According to DFT (LDA), a 2D sheet of ordered PtS0.5Se1.5 (space group Cm, monoclinic) (2L) has a theoretical direct band gap of 0.955 eV.
At the HSEsol level, the (11-20) ordered Mg0.5Zn0.5S0.5Se0.5 surface (space group P3m1, trigonal) (film thickness 8.1 Å) shows a theoretical direct band gap of 3.538 eV.
At the DFT (LDA) level, a sheet of InGaSeTe (space group P3m1) (1 layer) shows a theoretical direct band gap of 1.783 eV.
At the PBE+D3(BJ) level, a 2D sheet of indium(II) sulfide (space group P6_3/mmc, hexagonal) (number of layers: 1) shows a theoretical direct band gap of 1.965 eV. Experiment gives bulk InS (β, orthorhombic) a smallest direct gap of 2.58 eV.
At the DFT-PBEsol level, Si2N2O (space group Cmc21) shows a theoretical direct band gap of 5.219 eV.
According to PBE0@PBE, LaTaN2O (space group Fmmm, orthorhombic) has a theoretical direct band gap of 2.492 eV. As measured, LaTaN2O (alloy, Imma) has a band gap of 2.0 eV (optical measurement).
According to PBEsol0, Rh2O3 (space group R-3c) has a theoretical direct band gap of 3.379 eV. Experimentally, Rh2O3 (III, Pbca) has a band gap of 1.2 eV.
At the HSEsol level, a 2D sheet of CdCl2-type cadmium dibromide (3L) shows a theoretical direct band gap of 4.098 eV. As measured, bulk CdBr2 (R-3m) has a band gap of 4.47 eV.
At the DFT (LDA) level, the (11-20) wurtzite zinc monoxide surface (space group P6_3mc, hexagonal) (film thickness 9.9 Å) shows a theoretical direct band gap of 1.216 eV. Experiment gives bulk ZnO (hexagonal, P63mc) a band gap of 3.3 eV.
At the DFT-PBEsol level, RbPb2AsBr2 (space group P-6m2, hexagonal) (remark: doubtful: the gap is so narrow that the bands may be crossed or inverted) shows a theoretical direct band gap of 0.082 eV.
At the HSE06@PBE level, the (110) zinc-blende magnesium telluride surface (film thickness 6.9 Å) shows a theoretical direct band gap of 3.126 eV. As measured, bulk MgTe (zincblende, F-43m) has a band gap of 3.4 eV (direct, low temperature).
According to DFT-PBEsol, the (11-20) ordered Sc0.5Al0.5N surface (space group P3m1, trigonal) (film thickness 8.3 Å) has a theoretical direct band gap of 2.252 eV.
At the DFT-r2SCAN level, a 2D sheet of indium(II) selenide (space group R3m, rhombohedral) (2L) shows a theoretical direct band gap of 1.531 eV. Experiment gives bulk InSe (rhombohedral, R3m) a smallest direct gap of 1.35 eV.
According to r²SCAN+D3(BJ), a 2D sheet of ε-gallium monotelluride (number of layers: 1) has a theoretical direct band gap of 2.336 eV. As measured, GaTe (P63/mmc) has a smallest direct gap of 1.45 eV (film, optical transmission).
According to revPBE+D3(BJ), the (110) rutile germanium(IV) oxide surface (film thickness 6.3 Å) has a theoretical direct band gap of 1.970 eV. Experimentally, bulk GeO2 (rutile, P42/mnm) has a band gap of 4.6 eV.
According to DFT-HSE06, a 2D sheet of SnPtS4 (space group C2/m, monoclinic) (number of layers: 1) has a theoretical direct band gap of 2.654 eV.